## sodium hexafluoroaluminate [Immm]
r2SCAN shifted to the HSE06 gap results
refractive index extrapolated to infinite wavelength: 1.33
high-frequency relative permittivity: 1.77
refractive index n (λ = 589 nm): 1.34
static electronic birefringence: 0.000
birefringence Δn at 589 nm: 0.000
Abbe number: 110
measured: Na3AlF6 (cryolite): refractive index = 1.338 (at 589 nm, average over directions); Na3AlF6 (cryolite, P21/c): size of the birefringence = 0.001 (single crystal, at 589 nm)

## C6H4N2S4 [P21/c]
r2SCAN+rVV10 shifted to the HSE06 gap results
refractive index extrapolated to infinite wavelength: 2.08
high-frequency relative permittivity: 4.32
refractive index n (λ = 589 nm): 2.24
static electronic birefringence: 0.645
birefringence Δn at 589 nm: 0.866
Abbe number: 6.1

## PdF2-type cobalt(II) fluoride
r2SCAN+U shifted to the HSE06 gap results
refractive index extrapolated to infinite wavelength: 1.59
high-frequency relative permittivity: 2.52
refractive index n (λ = 589 nm): 1.60
Abbe number: 63
direct optical absorption onset E_onset at 1 μm⁻¹: 5.21 eV
calculated energy difference ΔE (absorption onset minus band gap): 0.19 eV
measured: CoF2 (P42/mnm): refractive index = 1.547 (at 589 nm, along c); CoF2 (rutile, P42/mnm): electronic permittivity = 2.25 (single crystal, in the basal plane, 300 K, infrared reflectivity)

## C8H7NO3S [P21/m]
r2SCAN+rVV10 shifted to the HSE06 gap results
refractive index extrapolated to infinite wavelength: 1.76
high-frequency relative permittivity: 3.09
refractive index n (λ = 589 nm): 1.80
static electronic birefringence: 0.324
birefringence Δn at 589 nm: 0.364
Abbe number: 24

## Ce2CdN2Te2 [P42/nmc]
r2SCAN shifted to the HSE06 gap + SOC results
refractive index extrapolated to infinite wavelength: 3.35
high-frequency relative permittivity: 11.2
refractive index n (λ = 589 nm): 3.79
static electronic birefringence: 0.151
birefringence Δn at 589 nm: 0.073
direct optical absorption onset E_onset at 1 μm⁻¹: 1.12 eV

## Cs4Rb3AgF8 [C2/m]
r2SCAN shifted to the HSE06 gap results
refractive index extrapolated to infinite wavelength: 1.52
high-frequency relative permittivity: 2.30
refractive index n (λ = 589 nm): 1.53
static electronic birefringence: 0.003
birefringence Δn at 589 nm: 0.003
Abbe number: 73

## AgIrBr4 [C2/m]
r2SCAN+rVV10 shifted to the HSE06 gap results
refractive index extrapolated to infinite wavelength: 2.34
high-frequency relative permittivity: 5.45
refractive index n (λ = 589 nm): 2.51
static electronic birefringence: 0.084
birefringence Δn at 589 nm: 0.113
direct optical absorption onset E_onset at 1 μm⁻¹: 2.51 eV

## nickel hydrogencyanamide [Pnnm]
r2SCAN shifted to the HSE06 gap results
refractive index extrapolated to infinite wavelength: 1.88
high-frequency relative permittivity: 3.53
refractive index n (λ = 589 nm): 1.92
static electronic birefringence: 0.430
birefringence Δn at 589 nm: 0.455
Abbe number: 28

## La2CoHfO6 [P21/c]
r2SCAN+U shifted to the HSE06 gap results
refractive index extrapolated to infinite wavelength: 2.07
high-frequency relative permittivity: 4.30
refractive index n (λ = 589 nm): 2.11
static electronic birefringence: 0.030
birefringence Δn at 589 nm: 0.031
Abbe number: 39

## FrEuW2O8 [C2/c]
r2SCAN+U shifted to the HSE06 gap results
refractive index extrapolated to infinite wavelength: 2.07
high-frequency relative permittivity: 4.27
refractive index n (λ = 589 nm): 2.15
static electronic birefringence: 0.068
birefringence Δn at 589 nm: 0.096
direct optical absorption onset E_onset at 1 μm⁻¹: 2.80 eV

## Na2GeP2 [Ibam]
r2SCAN shifted to the HSE06 gap results
refractive index extrapolated to infinite wavelength: 2.59
high-frequency relative permittivity: 6.73
refractive index n (λ = 589 nm): 3.00
static electronic birefringence: 0.397
birefringence Δn at 589 nm: 0.439
direct optical absorption onset E_onset at 1 μm⁻¹: 2.15 eV

## Li4IBr2Cl [Pmn21]
r2SCAN+rVV10 shifted to the HSE06 gap results
refractive index extrapolated to infinite wavelength: 1.70
high-frequency relative permittivity: 2.91
refractive index n (λ = 589 nm): 1.73
static electronic birefringence: 0.009
birefringence Δn at 589 nm: 0.010
Abbe number: 37

## Cs2AuBr7 [I4/mmm]
r2SCAN+rVV10 shifted to the HSE06 gap results
refractive index extrapolated to infinite wavelength: 2.41
high-frequency relative permittivity: 5.83
refractive index n (λ = 589 nm): 3.35
static electronic birefringence: 0.240
birefringence Δn at 589 nm: 0.282
direct optical absorption onset E_onset at 1 μm⁻¹: 2.00 eV

## Ba5SiBi2 [Pnma]
r2SCAN+rVV10 shifted to the HSE06 gap results
refractive index extrapolated to infinite wavelength: 3.59
high-frequency relative permittivity: 12.9
refractive index n (λ = 589 nm): 3.33
static electronic birefringence: 0.180
birefringence Δn at 589 nm: 0.630
direct optical absorption onset E_onset at 1 μm⁻¹: 0.93 eV

## Cs4AgBr3 [Cmmm]
r2SCAN+rVV10 shifted to the HSE06 gap results
refractive index extrapolated to infinite wavelength: 1.80
high-frequency relative permittivity: 3.24
refractive index n (λ = 589 nm): 1.95
static electronic birefringence: 0.019
birefringence Δn at 589 nm: 0.085
direct optical absorption onset E_onset at 1 μm⁻¹: 2.73 eV

## Sr3IO7 [Cm]
r2SCAN shifted to the HSE06 gap results
refractive index extrapolated to infinite wavelength: 1.80
high-frequency relative permittivity: 3.24
refractive index n (λ = 589 nm): 1.85
static electronic birefringence: 0.055
birefringence Δn at 589 nm: 0.086
Abbe number: 19